An ultrathin sheet of W3S4Se2 (-1.5% uniaxial strain along the shortest lattice vector) was studied in PBEsol (remark: doubtful), where its ionization energy equals 5.2 eV.
Pd6GeSi2 (P-6) (+2% strain along the [0001] axis, no transverse cell relaxation) was studied in SCAN, where its energy relative to the unstrained cell equals 3.238 meV/atom and its uniaxial stress, positive in tension equals 3.728 GPa.
Within PBE+U, Na2MnGeO5 (P4/nmm) is found to have a volume of 13 Å³/atom.
spinel MnNi2O4 was studied in PBEsol (remark: not the ground state; doubtful: it includes the strain energy of another functional's geometry), where its formation energy equals -0.9 eV/atom.
Within MACE-MPA-0 (machine-learned potential), ZrTiWN3 (P3m1) is found to have a shear modulus (Hill average) of 82.49 GPa, a Young's modulus (Hill average) of 224.2 GPa, an elastic constant C11 of 361.9 GPa, an elastic constant C12 of 211.6 GPa, an elastic constant C13 of 222.8 GPa and an elastic constant C33 of 347.4 GPa.
Within PBEsol, an ultrathin sheet of Cr3CoS4Br4 is found to have a net magnetic moment of 0.8 μB/atom.
In experiments on GaI3O9 (P63), the volume is 14.56 Å³/atom (290 K, diffraction). GaI3O9 (P63) was studied in SevenNet-0 (machine-learned potential), where its volume equals 15 Å³/atom.
Within SCAN, BaRhAgAs2 (I-4m2) (+3% biaxial strain in the (001) plane) is found to have a density of states within about 0.2 eV of the Fermi level of 0.546 states/eV per atom.